With r²SCAN+U, we obtain for FeAlNbO6 (P1) a D_calc of 4.56 g/cm^3 and a decomposition energy (negative if stable) of 220 meV per atom.
With r2SCAN, we obtain for Li2Co2SnS5 (C2) a formation enthalpy of -0.81 eV/atom.
Calculations on VKSe2 (Immm) with r²SCAN+rVV10 yield a net magnetic moment μ of 0.00 μB per atom.
With r²SCAN+rVV10, we obtain for TiVSe2I2 (Imm2) a computed E_g (direct) of 0.55 eV.
With PBE, we obtain for Co3MnLa2 (R-3m) a net magnetic moment μ of 0.63 μB per atom.
With r2SCAN, we obtain for CsRb2YF6 (R3) a computed E_g of 7.09 eV.
When BeF2 (P6222) is measured, the volume is 12.43 Å³/atom (diffraction). With r2SCAN, we obtain for BeF2 (I2_13) an average volume per atom of 14.4 Å³ per atom.
With HSE06, we obtain for BeK2Ge3 (Imm2) a computed E_g (direct) of 0.59 eV.